Computed values

Crystal; Symmetry; Case; Functional; Remark; Result; observed
KNa2Cl3; Immm; -; PBEsol; without LO-TO splitting; highest Γ-point phonon frequency 212 cm-1; -
hexagonal NbC; P6₃/mmc, hexagonal; -; MACE-MPA-0 (machine-learned potential); -; formation enthalpy -0.42 eV/atom; NbC (Fm-3m): formation enthalpy -141 kJ/mol
β-HfNI; -; -; PBE; -; computed E_gap 0.84 eV; -
monoclinic In₄Ga₃AlN₈; Pm, monoclinic; -; PET-MAD-S 1.6+D3(BJ) (machine-learned potential); -; mean atomic volume 13.1 A^3/atom; -
orthorhombic GaAl₄P₃As₂; Imm2, orthorhombic; (100) facet, 4.0 Å film; revPBE; -; E_vac − E_VBM 5.72 eV; -
monoclinic Hf₂ZrGeSi₂N₈; C2, monoclinic; -; PBE; -; effective mass of electrons 0.65 m0; -
cubic Cs₃RbF₄; Pm3̄m, cubic; -; r2SCAN; -; effective mass of electrons 0.44 m0; -
RuIr; -; slab model of the (0001) surface, about 9 Å thick ({0001} on the underlying hexagonal axes), with Ag for the outermost Ir; LDA; doubtful: the average over energy may be far from the value at the Fermi level itself, and can even change the other way; density of states N(E) averaged over approximately E_F ± 0.2 eV 0.882 states/eV per atom; -
monoclinic Ge₃Sn; C2/m, monoclinic; (110) facet, 4.0 Å film, hydrogen-capped; WC; -; computed E_gap 2.31 eV; -
trigonal Sn₃S₄Se₂; P3m1, trigonal; -; HSE06; -; computed E_gap 1.49 eV; -
rhombohedral Cu₂O; R3̄m, rhombohedral; neutral vacancy on the Cu sublattice (4-fold site), 24-atom cell, O-rich; LDA; doubtful: it includes the strain energy of another functional's geometry; formation enthalpy -0.03 eV; -
trigonal Cu₂InAlO₄; P3̄m1, trigonal; (101̄0) facet, 13.3 Å film; HSE06; -; EA 3.98 eV; -
TiSnSe3S; -; sheet; PBE; -; "average nearest-neighbour interatomic distance 2.551 Å; thickness between the outermost atoms 3.141 Å; lattice parameter a 3.617 Å; unit-cell parameter b 6.606 Å; mean separation ⟨d⟩ between sulfur and its 3 closest neighbors 2.532 Å; mean separation ⟨d⟩ between selenium and its 3 closest neighbors 2.678 Å"; -
cubic HfPtSi; F4̄3m, cubic; neutral interstitial Si, 24-atom cell, from the pure elements; PET-OMAD-S+D3(BJ) (machine-learned potential); -; formation enthalpy 2.42 eV; -
delta-WN; P-6m2; (11-20) surface, 14.3 Å film; WC; doubtful: it includes the strain energy of another functional's geometry; surface energy γ 2.21 J/m^2; -
cubic MnS; Fm3̄m, cubic; (001) facet, 7.4 Å film; LDA; not the ground state; electron work function 4.05 eV; -